compound & symmetry & case & method & remark & EA [eV] & experiment \\
\hline
AlGaInAs$_{3}$(100) surface & Imm2 & 6.2 Å thin film & PBEsol & - & 4.9 & - \\
magnesium telluride & - & (10-10) film, around 12 angstroms thick, outermost tellurium swapped out for selenium & PBE & - & 3.5 & - \\
In2AlNP2 & P3m1 & (11-20) surface, 5.8 Å film & RPBE & - & 4.3 & - \\
zinc-blende CuCl & F-43m & (110) surface, 5.6 Å film & PBE & - & 2.9 & - \\
MoSeTe & - & sheet & PBEsol & doubtful & 4.1 & - \\
boron arsenide & - & Al-on-B substitution in a sheet, sublattice concentration 1/16 & PBEsol & - & 4.1 & - \\
SnGeSeTe(11-20) surface & R3m & 8.3 Å thin film & LDA & - & 4.3 & - \\
tellurium(0001) surface & P3$_{1}$21 & 6.0 Å thin film & r2SCAN & - & 5.5 & Te (P3121): electron affinity 4.6 eV \\
Sb2Te3 & R-3m & sheet, 1 layer & optB88-vdW & - & 4.4 & - \\
orthorhombic CaCl2 & Pnnm & (001) surface, 6.2 Å film & r2SCAN & - & 1.4 & - \\
4H-tin disulfide & - & sheet, 4L & PBEsol+D3(BJ) & doubtful & 5.5 & SnS2 (P-3m1): electron affinity 4.2 eV \\
PbSb2O6-type CaSb2O6 & P-31m & (11-20) surface, 5.3 Å film & PBEsol & - & 5.5 & - \\
wurtzite gallium phosphide(11-20) surface & P6$_{3}$mc & 7.8 Å thin film & PBEsol & - & 3.9 & GaP (F-43m): electron affinity 3.8 eV \\
PtZrHfS$_{6}$ & - & sheet & optB88-vdW & - & 5.2 & - \\
chalcopyrite cadmium germanium arsenide(110) surface & I-42d & 8.6 Å thin film & PW91 & - & 4.3 & - \\
AuRbI$_{3}$(100) surface & C2/m & 11.7 Å thin film & SCAN & - & 4.3 & - \\
rhombohedral chromium(III) chloride & - & sheet, layer number N = 1 & LDA & - & 5.1 & - \\
LuCsS$_{2}$(11-20) surface & R-3m & 7.9 Å thin film & optB86b-vdW & - & 2.1 & - \\
rutile germanium dioxide(101) surface & P4$_{2}$/mnm & 9.7 Å thin film & r2SCAN & - & 5.5 & - \\
CuNbO3 & C2/m & (100) surface, 10.2 Å film & rev-vdW-DF2 & - & 4.4 & - \\
alpha-zinc diphosphide(001) surface & P4$_{3}$2$_{1}$2 & 9.2 Å thin film & PBE & - & 3.6 & - \\
AlGa$_{2}$In$_{2}$P$_{5}$(11-20) surface & R3m & 6.0 Å thin film & PBEsol & - & 4.9 & - \\
ordered Mg$_{0.5}$Zn$_{0.5}$O(11-20) surface & P3m1 & 9.8 Å thin film & PBEsol & - & 3.7 & - \\
NbTaO$_{5}$(100) surface & Pmn2$_{1}$ & 7.6 Å thin film & PBEsol & - & 4.0 & - \\